| compound | space group | system | observed | functional | remark | result |
|---|---|---|---|---|---|---|
| orthorhombic W$_{5}$Nb | Cmmm, No. 65 | - | - | PET-OMat-S (machine-learned potential) | - | lowest zone-center optical phonon frequency (negative if imaginary) 61.61 cm⁻¹ |
| cubic potassium antimonide | Fm$\bar{3}$m, No. 225 | at 2 GPa | - | PBE+D3 | without LO-TO splitting | highest-frequency Γ mode without LO–TO splitting 130 cm⁻¹ |
| Zr2Rh4AlBi | R-3m | - | - | PET-OMAD-S (machine-learned potential) | - | G$_{H}$ 33.46 GPa; Hill Young's modulus E$_{H}$ 93.34 GPa; single-crystal elastic constant C11 237.4 GPa; single-crystal elastic constant C12 146.6 GPa; single-crystal elastic constant C13 108.1 GPa; single-crystal elastic constant C33 168.4 GPa |
| tetragonal SrO$_{2}$ (strontium peroxide) | I4/mmm, No. 139 | on the lattice of SrN2 | - | PBE | - | lowest zone-center optical phonon frequency (negative if imaginary) -219.2 cm⁻¹ |
| HfZrO4 | I-4m2 | - | - | PBEsol | - | single-crystal elastic constant C33 222.8 GPa; single-crystal elastic constant C44 21.37 GPa; Poisson's ratio (Voigt–Reuss–Hill average) 0.395; polycrystalline longitudinal sound velocity 6.085 km/s; polycrystalline transverse sound velocity 2.536 km/s; Debye characteristic temperature from elastic data 353.8 K |
| orthorhombic ordered In$_{0.75}$Ga$_{0.25}$Te | Cmmm, No. 65 | - | - | r2SCAN | - | N(E) within ~0.2 eV of E$_{F}$ 0.427 states/eV per atom |
| tetragonal NbN (niobium nitride) | I4$_{1}$md, No. 109 | -2.25% biaxial strain in the (001) plane | - | r2SCAN | - | lowest zone-center optical phonon frequency (negative if imaginary) 226.4 cm⁻¹ |
| monoclinic InGaAlP$_{3}$ | Cm, No. 8 | -1.6% biaxial strain in the (100) plane | - | PBE0@PBE | - | calculated E$_{g}$^dir 2.842 eV |
| cubic Be$_{2}$CrCo | Fm$\bar{3}$m, No. 225 | - | - | LDA | - | magnetic moment 0.54 Bohr magnetons per atom |
| rock-salt tin monophosphide | Fm$\bar{3}$m, No. 225 | -4.5% uniaxial strain along [001], other dimensions held | - | MACE-MPA-0 (machine-learned potential) | without LO-TO splitting | highest-frequency Γ mode without LO–TO splitting 228 cm⁻¹ |
| hexagonal LuLaRu$_{6}$Si$_{4}$ | P6/mmm, No. 191 | at 1.5 GPa | - | r2SCAN | - | unit cell dimension a 5.557 Å; c-axis length 7.214 Å; D$_{calc}$ 8.888 g/cm³; ⟨d$_{NN}$⟩ 2.537 Å; minimum distance from Lu to its nearest neighbors 3.208 Å; first-shell Lu bond distance (max.) 3.607 Å |
| monoclinic ZrSnHf$_{2}$Si$_{2}$O$_{12}$ | C2, No. 5 | -3% uniaxial strain along [010] | - | PBE | doubtful | harmonic mean of the directional hole effective masses 3.058 mₑ |
| B20 cobalt monosilicide | P2$_{1}$3, No. 198 | +2.4% biaxial strain in the (111) plane | - | r2SCAN | - | lowest zone-center optical phonon frequency (negative if imaginary) 184.7 cm⁻¹ |
| trigonal ordered Mg$_{0.5}$Zn$_{0.5}$S$_{0.75}$Se$_{0.25}$ | P3m1, No. 156 | - | - | BLYP | - | electron effective mass 0.18 mₑ |
| VNbO4 | P-421m | no spin | - | PBE | doubtful | N(E) within ~0.4 eV of E$_{F}$ 0.758 states/eV per atom |
| body-centered cubic lithium | - | started as I-43d | bulk modulus = 12 GPa (bcc) | PBE+D3(BJ) | - | bulk modulus B$_{0}$ 16 GPa |
| trigonal In$_{2}$AlAsSb$_{2}$ | P3m1, No. 156 | - | - | HSE06 | - | calculated E$_{gap}$ 0.00 eV |
| trigonal Pt$_{6}$GeSi$_{2}$ | P31m, No. 157 | - | - | LDA | doubtful: it includes the strain energy of another functional's geometry | formation energy -0.55 eV per atom |
| monoclinic SnGeSi$_{4}$O$_{12}$ | C2, No. 5 | +2% biaxial strain in the (001) plane, other dimensions held | - | PBE | doubtful | harmonic mean of the directional hole effective masses 3.382 mₑ |
| Co2Ni2SiGe | P-6m2 | at 4 GPa | - | MACE-MPA-0 (machine-learned potential) | - | V/N 11.0 A^3/atom |
| A15 Zr3Sn | Pm-3n | - | - | PBEsol | - | N(E) within ~0.2 eV of E$_{F}$ 1.409 states/eV per atom |
| ferroelectric LiTaO3 | R3c | - | density = 7.46 g/cm³ (trigonal (3m), single crystal), a = 5.143, c = 13.756 Å (single crystal) | PBEsol | - | D$_{calc}$ 7.442 g/cm³; ⟨d$_{NN}$⟩ 1.945 Å; unit cell dimension a 5.144 Å; c-axis length 13.78 Å; closest interatomic contact involving tantalum 1.922 Å |
| rhombohedral ordered Mg$_{0.5}$Zn$_{0.5}$GeO$_{3}$ | R3, No. 146 | - | - | LDA | - | unit cell dimension a 4.926 Å; c-axis length 13.65 Å; D$_{calc}$ 5.747 g/cm³; ⟨d$_{NN}$⟩ 1.890 Å |
| AlPO4 | P21 | -3% biaxial strain in the (010) plane | unstrained AlPO4 (P3121): volume = 12.89 Å³/atom (diffraction) | PBE | - | V/N 15.3 A^3/atom |
| trigonal ordered Ga$_{0.5}$Al$_{0.5}$N | P3m1, No. 156 | +4.5% shear strain between [11-20] and [1-100] | - | PBE0@PBE | - | calculated E$_{gap}$ 4.89 eV |
| Pb2ZnS3 | P3m1 | - | - | MS2 | doubtful: it includes the strain energy of another functional's geometry | formation energy -0.43 eV per atom |
| hexagonal TiPdGe | P$\bar{6}$2m, No. 189 | - | a = 6.603, c = 3.7 Å (X-ray diffraction) | PBEsol | - | unit cell dimension a 6.554 Å; c-axis length 3.689 Å; D$_{calc}$ 8.238 g/cm³; ⟨d$_{NN}$⟩ 2.550 Å; minimum distance from Pd to its nearest neighbors 2.466 Å; first-shell Pd bond distance (max.) 2.505 Å |
| defect chalcopyrite cadmium indium selenide | I$\bar{4}$, No. 82 | - | - | PBEsol | - | V/N 28.0 A^3/atom |
| hexagonal-diamond Ge | P63/mmc | -1% biaxial strain in the (0001) plane | - | PBE+rVV10L | - | lowest zone-center optical phonon frequency (negative if imaginary) 47.71 cm⁻¹ |
| BaBi2HfO6 | R32 | - | - | MACE-MPA-0 (machine-learned potential) | - | lowest zone-center optical phonon frequency (negative if imaginary) -246.4 cm⁻¹ |
| cubic PbAsO$_{3}$ | Fm$\bar{3}$m, No. 225 | at 2 GPa | - | PBEsol | without LO-TO splitting | highest-frequency Γ mode without LO–TO splitting 609 cm⁻¹ |
| monoclinic MgZn$_{2}$S$_{3}$ | Cm, No. 8 | Cm order | - | LDA | - | total energy with respect to the Imm2-ordered phase 4.340 meV per atom |